PET-OMat-S (machine-learned potential) gives NiRhPdGa (space group F-43m) a GH of 43.27 GPa, a Hill Young's modulus EH of 120.2 GPa, a C11 of 192.6 GPa, a C12 of 174.0 GPa, a C44 of 104.0 GPa and a Poisson's ratio from the Hill-averaged bulk and shear moduli of 0.389.
SevenNet-l3i5 (machine-learned potential) gives Co2AgCu3Al2 (space group R3m) a GH of 26.22 GPa, a Hill Young's modulus EH of 73.47 GPa, a C11 of 213.7 GPa, a C12 of 95.74 GPa, a C13 of 81.02 GPa and a C33 of 176.4 GPa.
PET-OMat-S (machine-learned potential) predicts that SiSn (space group P3m1) has a GH of 35.11 GPa, a Hill Young's modulus EH of 86.01 GPa, a C11 of 101.8 GPa, a C12 of 32.98 GPa, a C13 of 21.62 GPa and a C33 of 113.0 GPa.
PET-OMAD-S+D3(BJ) (machine-learned potential) predicts that MgCd3Zn2Se6 (space group P3m1) has a GH of 15.14 GPa, a Hill Young's modulus EH of 41.75 GPa, a C11 of 76.10 GPa, a C12 of 47.64 GPa, a C13 of 43.62 GPa and a C33 of 97.23 GPa.
PET-OMat-S (machine-learned potential) gives WRuCo (space group P63/mmc) a GH of 143.8 GPa, a Hill Young's modulus EH of 369.3 GPa, a C11 of 530.1 GPa, a C12 of 219.1 GPa, a C13 of 140.2 GPa and a C33 of 514.5 GPa.
vdW-DF predicts that ZnHfO3 (space group R3c) has a GH of 78.55 GPa, a Hill Young's modulus EH of 203.5 GPa, a C11 of 287.4 GPa, a C12 of 126.6 GPa and a C13 of 108.2 GPa.
PET-OMat-S (machine-learned potential) gives Sr2MgSn3 (space group Cm) a GH of 15.59 GPa, a Hill Young's modulus EH of 40.55 GPa, a Poisson's ratio from the Hill-averaged bulk and shear moduli of 0.300, a vL (polycrystal) of 3.305 km/s, a transverse wave speed cT in a polycrystalline solid of 1.766 km/s and an elastic-constant Debye temperature TD of 187.5 K.
SevenNet-0 (machine-learned potential) gives Sr4AuCd3 (space group Pmm2) a GH of 8.54 GPa, a Hill Young's modulus EH of 22.98 GPa, a Poisson's ratio from the Hill-averaged bulk and shear moduli of 0.346, a vL (polycrystal) of 2.609 km/s, a transverse wave speed cT in a polycrystalline solid of 1.265 km/s and an elastic-constant Debye temperature TD of 130.1 K.
PET-MAD-S 1.6+D3(BJ) (machine-learned potential) predicts that CuAl2PSe2 (space group I-4m2) has a GH of 33.31 GPa, a Hill Young's modulus EH of 86.82 GPa, a C11 of 128.7 GPa, a C12 of 32.70 GPa, a C13 of 59.08 GPa and a C33 of 102.5 GPa.
GFN1-xTB (tight binding) predicts that lonsdaleite (C) has a GH of 513.4 GPa, a Hill Young's modulus EH of 1164 GPa, a C11 of 1258 GPa, a C12 of 215.1 GPa, a C13 of 94.79 GPa and a C33 of 1437 GPa. Experiment gives C (Fd-3m) a shear modulus of 535.1 GPa (single crystal, 0 K). Experiment gives C (diamond, Fd-3m) a Young's modulus of 1100 GPa (bulk).
SevenNet-l3i5 (machine-learned potential) gives BaNiPb3 (space group I4mm) a GH of 10.36 GPa, a Hill Young's modulus EH of 28.99 GPa, a C11 of 69.24 GPa, a C12 of 35.40 GPa, a C13 of 39.00 GPa and a C33 of 64.38 GPa.
PET-OMat-S (machine-learned potential) gives PdTeSe (space group Pmn21) a GH of 17.25 GPa, a Hill Young's modulus EH of 48.11 GPa, a Poisson's ratio from the Hill-averaged bulk and shear moduli of 0.394, a vL (polycrystal) of 3.671 km/s, a transverse wave speed cT in a polycrystalline solid of 1.534 km/s and an elastic-constant Debye temperature TD of 180.0 K. When PdTeSe (alloy, CdI2-type 1T, Se/Te disordered, P-3m1) is measured, the Debye temperature is 213 K (calorimetric, specific heat).